First-principles data

Br1 I1 O8 Rb2 [I$\bar{4}$m2, tetragonal], on the lattice of Cs2O8IBr
functional: HSE06
calculated minimum direct band gap: 4.709 eV

LiNbRhTl [F-43m]
functional: sX-LDA
calculated minimum direct band gap: 1.168 eV
harmonic average of the effective mass of holes over crystal directions: 0.395 m₀

1T-HfSe$_{2}$
functional: r2SCAN
calculated minimum direct band gap: 1.769 eV
expt.: smallest direct gap 2.02 eV (1T, reflectivity)

S1 Sc4 Se1 Te4 [Cm, monoclinic]
functional: HSEsol
calculated minimum direct band gap: 1.237 eV

H1 K1 O1 [R3m, rhombohedral]
functional: HSE03
calculated minimum direct band gap: 5.043 eV

Ba1 O4 Sn1 Sr1 [Cmc2$_{1}$, orthorhombic]
functional: LDA
calculated minimum direct band gap: 2.803 eV

Bi1 O4 Yb1 [I4$_{1}$/amd, tetragonal], on the lattice of YbVO4
functional: mBJ
remark: 4f levels left out
calculated minimum direct band gap: 2.502 eV

Hf2 Pt2 S3 Se5 [P3m1, trigonal], at 4 GPa
functional: HSE06+D3(BJ)
calculated minimum direct band gap: 1.260 eV

Ag2 S3 Si1 [P2$_{1}$/c, monoclinic], +3% uniaxial strain along [010], other dimensions held
functional: ωB97X
calculated minimum direct band gap: 7.405 eV

Mg2 S1 Se1 [Pmc2$_{1}$, orthorhombic]
functional: DSH
calculated minimum direct band gap: 4.841 eV
median energy of optical excitations: 8.455 eV

Al2 As1 Ga2 Sb3 [C2, monoclinic]
functional: HSE06
calculated minimum direct band gap: 1.356 eV

C2I4O2Pt2 [C2/c], at 4 GPa
functional: r2SCAN0
calculated minimum direct band gap: 3.224 eV

Cd3 Hg1 Se2 Te2 [R3m, rhombohedral]
functional: HSE06
calculated minimum direct band gap: 0.631 eV

Cd1 Li2 Si1 Te4 [I$\bar{4}$2m, tetragonal], -1.5% uniaxial strain along [001]
functional: LDA
calculated minimum direct band gap: 1.137 eV

TiSn3S7Se [R3m], +1% uniaxial strain along [0001]
functional: HSE06
calculated minimum direct band gap: 1.435 eV
energy difference ΔE with respect to the unstrained lattice: 0.564 meV per atom
applied uniaxial stress (σ > 0 for tension): 0.890 GPa

high quartz (SiO$_{2}$), +1.2% uniaxial strain along [0001]
functional: GW (G0W0@PBE)
calculated minimum direct band gap: 8.886 eV
expt.: unstrained SiO2 (P42/mnm): optical gap 8.75 eV (single crystal, 290 K, optical absorption threshold)

F11 O5 Sb7 [C2, monoclinic]
functional: HSE06
calculated minimum direct band gap: 4.836 eV

Pd2SeS3 [P21], -2.4% biaxial strain in the (001) plane
functional: M06-SX
calculated minimum direct band gap: 2.258 eV

C$_{6}$H$_{12}$N$_{2}$O$_{4}$ [P$\bar{1}$, triclinic]
functional: MN15
calculated minimum direct band gap: 6.911 eV
median energy of optical excitations: 16.37 eV

Hg6 Mg2 S5 Se3 [P3m1, trigonal], +1.2% biaxial strain in the (11-20) plane
functional: HSE06
calculated minimum direct band gap: 0.334 eV

Ba1 O3 Zr1 [I4/mcm, tetragonal], +2.25% shear strain between [110] and [001]
functional: DD-PBE0
calculated minimum direct band gap: 4.970 eV
expt.: unstrained Ba1 O3 Zr1 (cubic perovskite, Pm-3m): smallest direct gap 5.3 eV (Γ-Γ)

Au1 Cl3 [P2$_{1}$/c, monoclinic]
functional: GW (G0W0@r2SCAN)
calculated minimum direct band gap: 3.275 eV

Al3 Ga1 O4 [C2, monoclinic], -2% biaxial strain in the (001) plane
functional: HSE12
calculated minimum direct band gap: 3.817 eV
median energy of optical excitations: 8.930 eV

Cl4 Ga1 Hg1 [P$\bar{1}$, triclinic], at 4 GPa
functional: evGW@r2SCAN
calculated minimum direct band gap: 5.369 eV